Computed values

Calculations on ZrPd2Zn3 [P4mm] with r2SCAN yield an E_form of -0.44 eV/atom.

With r2SCAN+D3(BJ)-ATM, we obtain for K2LaTlI6 [R3] (remark: doubtful: it includes the strain energy of another functional's geometry) an E_form of -1.73 eV/atom.

Calculations on Ta₃P₅ [Cmcm] with HSE06 yield an E_form of -0.36 eV/atom.

With WC, we obtain for BaCaZn₂Ag₂ [P3̄m1] (remark: doubtful: it includes the strain energy of another functional's geometry) an E_form of -0.26 eV/atom.

With LDA, we obtain for LaMoN₃ [Pmc2₁] (remark: doubtful: it includes the strain energy of another functional's geometry) an E_form of -1.22 eV/atom.

With LDA, we obtain for Ga₇NP₆ [I4̄m2] (remark: doubtful: it includes the strain energy of another functional's geometry) an E_form of -0.37 eV/atom.

Calculations on Nb₂AgC [P6₃/mmc] with r2SCAN yield an E_form of -0.30 eV/atom.

Calculations on Zr₂VN₃ [Immm] with r2SCAN-L yield an E_form of -1.61 eV/atom.

With r2SCAN, we obtain for BePbSSe [R3m] an E_form of -0.61 eV/atom.

Calculations on Y₄SeO₃F₄ [I4mm] with PBEsol yield an E_form of -3.38 eV/atom.

With r2SCAN, we obtain for Sr₂RuAlO₆ [Fm3̄m] (remark: not the ground state) an E_form of -2.61 eV/atom.

Calculations on InNbS₄ [P2/c] with r2SCAN yield an E_form of -0.84 eV/atom.

Calculations on TiVS3Se [Cm] with HSE06 (remark: doubtful: it includes the strain energy of another functional's geometry) yield an E_form of -1.19 eV/atom.

With PET-OMat-S (machine-learned potential), we obtain for LaGa₂ [Fd3̄m] an E_form of -0.60 eV/atom. Experiment gives LaGa2 (P6/mmm) a formation enthalpy of -207.6 kJ/mol (298 K, direct synthesis calorimetry).

Calculations on Cd4SSe3 [R3m] with MACE-MPA-0 (machine-learned potential) yield an E_form of -0.63 eV/atom.

With SCAN, we obtain for Ta₆As₅P [P6̄2m] an E_form of -0.61 eV/atom.

With AM05, we obtain for Mn₄Al₃Ge [P4/mmm] (remark: doubtful: it includes the strain energy of another functional's geometry) an E_form of -0.19 eV/atom.

Calculations on RbMg₄Sb₃ [R3̄m] with vdW-DF-C09 yield an E_form of -0.48 eV/atom.

Calculations on Mo2TaNbC4 [Pmmm] with r2SCAN yield an E_form of -0.31 eV/atom.

Calculations on Co₂CuAl [Fm3̄m] with r2SCAN-L yield an E_form of -0.12 eV/atom.

Calculations on Sc₂TaC₂ [C2/c] with OFR2 yield an E_form of -0.75 eV/atom.

Calculations on MnCo₂InGa₂ [I4/mmm] with r2SCAN (remark: doubtful) yield an E_form of -0.05 eV/atom.

Calculations on ZnCdHg₂SeS₂Te [Pm] with r2SCAN+rVV10 (remark: doubtful: it includes the strain energy of another functional's geometry) yield an E_form of -0.44 eV/atom.

With LDA, we obtain for SrTiNb₂O₈ [C2/m] (remark: doubtful: it includes the strain energy of another functional's geometry) an E_form of -3.13 eV/atom.

With HSE06, we obtain for Cd₄Zn₂Se₃STe₂ [C2] an E_form of -0.71 eV/atom.

With PBEsol, we obtain for ordered Sn₀.₁Ge₀.₁Si₀.₈ [R3m] an E_form of 0.07 eV/atom.

Calculations on FeCuAl [P4/nmm] with SCAN (remark: doubtful: it includes the strain energy of another functional's geometry) yield an E_form of -0.29 eV/atom.

With PBEsol, we obtain for Rb4SeS5 [Cm] an E_form of -0.83 eV/atom.

With SevenNet-0+D3(BJ) (machine-learned potential), we obtain for Tl₃Ga₃S₃Te₂Se [P31m] an E_form of -0.31 eV/atom.

Calculations on Ca₄Nb₂O₉ [P6₃/m] with LDA (remark: doubtful: it includes the strain energy of another functional's geometry) yield an E_form of -3.34 eV/atom.

With HSE06, we obtain for LiCaSeCl [R3m] (remark: doubtful: it includes the strain energy of another functional's geometry) an E_form of -1.83 eV/atom.

With TPSS, we obtain for TiNi₆P₄ [P6̄m2] (remark: doubtful: it includes the strain energy of another functional's geometry) an E_form of -0.59 eV/atom.